DFT results

PET-OMat-S (machine-learned potential) gives Cr₂MoCu₁₂ [I4/m] a volume of 13 A^3/atom.
GGA-PBEsol gives MoFeIr2 [P4/mmm] (-2.4% uniaxial strain along [001]) a volume of 13 A^3/atom.
GGA-PBEsol predicts that Mg₃Hg₂Te₅ [I4̄m2] has a Debye temperature (elastic) of 156.8 K.
r2SCAN+D3(BJ) gives AuCN [P6mm] an electron effective mass m* of 0.21 m_0.
MEAM (force field) gives VPd3 [Fmmm] (+2% biaxial strain in the (001) plane, other dimensions held) an E_strain of 14.93 meV/atom and an avg. in-plane stress (+ = tension) of 7.839 GPa.
PET-OMat-S (machine-learned potential) predicts that SrPdAl3 [I4mm] has a volume of 21 A^3/atom.
GGA-PBEsol gives Fe₄Pd₃Ni [I4/mmm] (+1.6% isotropic strain within the (001) plane) a volume of 13 A^3/atom.
GGA-PBEsol predicts that TiNb₃Pd₁₂ [P3̄m1] (remark: without LO-TO splitting) has a maximum zone-center phonon frequency (no LO-TO splitting) of 226 cm⁻¹.
WC gives Zr₂Nb₂CN [P3m1] a DOS within ~0.2 eV of EF of 0.684 states/eV per atom.
r²SCAN gives zeta-V₄C₃ a C33 of 518.8 GPa, a C44 of 131.5 GPa, a Poisson's ratio from the Hill-averaged bulk and shear moduli of 0.242, a longitudinal sound velocity vl (polycrystalline) of 9.217 km/s, a polycrystalline transverse sound velocity of 5.375 km/s and a Debye temperature (elastic) of 831.8 K.
MS-PBEl gives Fe₂MnNi [Fm3̄m] a volume of 11 A^3/atom.
In the lab, unstrained Sr2MnWO6 (P21/c) shows a volume of 12.92 Å³/atom (diffraction). HSE06 gives Sr₂MnWO₆ [P2₁/c] (+2.4% isotropic strain within the (100) plane) (remark: not the ground state) a volume of 13 A^3/atom.
GGA-PBEsol gives Ti₆CrCo₅ [Cmmm] a formation energy from the elements of -0.4 eV atom⁻¹.
MVS predicts that Cu₃SbS₄ [P4̄3m] has a DOS within ~0.2 eV of EF of 0.310 states/eV per atom.
WC gives Hf2FeIn [P4/mmm] a 589 nm reflectivity of 56.04 %, a n at 589 nm of 3.955, an imaginary refractive index (589 nm) of 3.381, a n at 193 nm of 1.137 and an imaginary refractive index (193 nm) of 2.575.
HSE06 predicts that Si₂CN₄ [Aea2] (-1.5% isotropic strain within the (010) plane) has a maximum distance from Si to its first-shell neighbors of 1.720 Å and an out-of-plane strain ε⊥ for the (010) orientation of 0.561 %.
optB88-vdW predicts that HfPdFeGa [F4̄3m] (remark: not the ground state) has a DOS within ~0.2 eV of EF of 0.466 states/eV per atom, a Fermi velocity averaged over the Fermi surface of 3.559 10⁵ m/s, a spin polarization P close to the Fermi level of 52.02 % and a maximum local spin moment of 1.019 Bohr magnetons.
EAM (force field) predicts that WPt7 [Fm-3m] has a shear modulus (VRH average) of 50.33 GPa, an isotropic Young's modulus in the Voigt–Reuss–Hill (VRH) scheme of 141.3 GPa, a C11 of 285.7 GPa, a C12 of 222.3 GPa, a C44 of 68.59 GPa and a Poisson's ratio from the Hill-averaged bulk and shear moduli of 0.403.
r²SCAN gives Rh3Al4 [R-3m] a volume of 15 A^3/atom.
HSE06 gives NaCdF₃ [R3c] (-1% axial strain in the [112̄0] direction) an a-axis lattice constant of 5.768 Å, a unit-cell parameter c of 15.29 Å, a mass density of 4.380 g/cc, an average nearest-neighbor distance of 2.225 Å, a shortest Na–neighbor distance in the first coordination shell of 2.265 Å and a maximum distance from Na to its first-shell neighbors of 2.400 Å.
r²SCAN gives Pd₂CuSb [Immm] a DOS within ~0.4 eV of EF of 0.424 states/eV per atom.
r²SCAN predicts that Ti₃MoCo₄ [R3̄m] has a volume of 13 A^3/atom.
HSE06 gives Sc3RhGaAl2SnGe [Ima2] (remark: doubtful: it includes the strain energy of another functional's geometry) a formation energy from the elements of -0.9 eV atom⁻¹.
GGA-PBEsol gives Pd₂AuCuSn₄ [P3̄m1] a volume of 20 A^3/atom.
HSE06 predicts that CsAg₂AuS₂ [C2/c] (keeping the RbAg₂AuS₂ lattice) has a calculated smallest direct gap of 2.679 eV.
r²SCAN gives CoIrGeSi3 [R3m] a formation energy from the elements of -0.3 eV atom⁻¹.
GGA-PBEsol gives MnNi₅ [P6̄2m] (-0.75% isotropic strain within the (0001) plane) a magnetic moment of 0.9 μB per atom.
PET-OMat-S (machine-learned potential) predicts that RuNi₂Pt₂Pd [I4mm] has a shear modulus (VRH average) of 87.32 GPa, an isotropic Young's modulus in the Voigt–Reuss–Hill (VRH) scheme of 231.3 GPa, a highest Γ-point phonon frequency of the simulation cell of 232.7 cm⁻¹, an energy difference ΔE with respect to the I4̄m2 ordered configuration of 12.50 meV/atom, a Poisson's ratio from the Hill-averaged bulk and shear moduli of 0.324 and a longitudinal sound velocity vl (polycrystalline) of 4.823 km/s.
HSE06 gives Mo₄AlGeC₂ [P6̄m2] (+1.2% isotropic strain within the (101̄0) plane) a calculated bandgap energy of 0.0 eV.
r²SCAN gives Lu₂ScNbO₇ [Cm] a formation energy from the elements of -3.6 eV atom⁻¹.
OFR2 gives ScZr₇ [Immm] a DOS within ~0.2 eV of EF of 0.737 states/eV per atom.
As measured, Pd2Ga (Pnma) has a formation enthalpy of -193 kJ/mol (give or take 0.021, by high-temperature direct synthesis calorimetry). r²SCAN predicts that Pd₂Ga [C2/m] has a formation energy from the elements of -0.6 eV atom⁻¹.